Within HSE06, O4TiV (I-4m2) (ε_[001] = +3.6%, uniaxial) is found to have a largest on-site spin moment of 0.903 μB. Within WC, MgCd2HgTe4 (Cm) (+1.2% uniaxial strain along [001]) is found to have a theoretical direct band gap of 0.724 eV. HgCdSe2 (P3m1) was studied in Stillinger-Weber (force field) (remark: without LO-TO splitting), where its highest Γ-point phonon frequency equals 249 cm-1. GeO4W (P4/mmm) was studied in rev-vdW-DF2 (remark: without LO-TO splitting), where its highest Γ-point phonon frequency equals 620 cm-1. O6Pb2TaTi (P4/mmm) was studied in PBE, where its total magnetic moment per atom equals 0.06 μB per atom. FeB-type titanium monosilicide (Pnma) (ε_[001] = -1%, uniaxial) was studied in PBEsol, where its density of states within about 0.2 eV of the Fermi energy equals 0.291 states/eV per atom, its strain energy per atom equals 1.387 meV per atom and its axial stress under uniaxial loading (tensile positive) equals -2.982 GPa. cubic perovskite cesium cadmium fluoride (Pm-3m) ((111) in-plane biaxial strain of +3%, no out-of-plane cell relaxation) was studied in r²SCAN (remark: doubtful), where its directionally averaged hole effective mass (harmonic mean) equals 1.176 m_e. Within PBEsol, AgN2Ta (R-3m) is found to have a directionally averaged hole effective mass (harmonic mean) of 0.615 m_e. O6SrTi2Zr (P4/mmm) (under 16 GPa pressure) was studied in PBE, where its total magnetic moment per atom equals 0.00 μB per atom. A 2D sheet of molybdenum disulfide (MoS2) was studied in MS2, where its electron affinity χ equals 4.30 eV. Within PBE+D3(BJ), Bi2SeTe (P3m1) (ε_[1-100] = -4.5%, uniaxial) is found to have a theoretical energy gap of 0.00 eV. HgZnSSe (P3m1) (-0.8% biaxial strain in the (0001) plane) was studied in HSE06, where its theoretical energy gap equals 0.80 eV. HfN3TiZr (I4mm) was studied in SevenNet-l3i5 (machine-learned potential), where its softest optical mode frequency at q = 0 (negative if unstable) equals 122.1 cm-1. CPb2 (Imma) was studied in PBE, where its density of states within about 0.2 eV of the Fermi energy equals 0.422 states/eV per atom. AgO6ScZr2 (I-42m) was studied in PET-OMat-S (machine-learned potential) (remark: without LO-TO splitting), where its highest Γ-point phonon frequency equals 777 cm-1. Within PBE, FeMnPt2 (Pmmm) is found to have a lattice parameter a of 2.778 Å, a lattice parameter b of 3.695 Å, a lattice parameter c of 5.548 Å, a mass density of 14.61 g cm⁻³ and a mean nearest-neighbour distance of 2.692 Å. Within r²SCAN, wurtzite GaN (P63mc) (+2.4% biaxial strain in the (11-20) plane) is found to have a mean atomic volume of 11.8 Å^3/atom. Experiment gives unstrained GaN (P63mc) a volume of 11.52 Å³/atom (diffraction). Within PET-OMat-S (machine-learned potential), AlFeLa2O6 (P4/mmm) is found to have a Hill shear modulus of 108.9 GPa, a VRH Young's modulus of 254.3 GPa, a single-crystal elastic constant C11 of 253.6 GPa, a single-crystal elastic constant C12 of 64.94 GPa, a single-crystal elastic constant C13 of 60.42 GPa and a single-crystal elastic constant C33 of 270.2 GPa. In6Se7 (P2_1/m) (under 3 GPa pressure) was studied in PET-MAD-S 1.6 (machine-learned potential), where its mean atomic volume equals 24.6 Å^3/atom. Measurements on In6Se7 (P21) at ambient pressure find a volume of 25.55 Å³/atom (diffraction). Within PBEsol+D3(BJ), InGaSe2 (P4/mmm) is found to have a K_0 of 70 GPa. MoSeTe (P63mc) was studied in rev-vdW-DF2, where its K_0 equals 46 GPa. Within r²SCAN, La3Mg (Pm-3m) (remark: doubtful) is found to have a density of states within about 0.2 eV of the Fermi energy of 1.182 states/eV per atom. B20 CoGe (P213) (at 4 GPa) was studied in PET-MAD-S 1.6 (machine-learned potential), where its softest optical mode frequency at q = 0 (negative if unstable) equals 145.3 cm-1. Within PBEsol, AlO6ScY2 (R3) (remark: without LO-TO splitting) is found to have a highest Γ-point phonon frequency of 641 cm-1.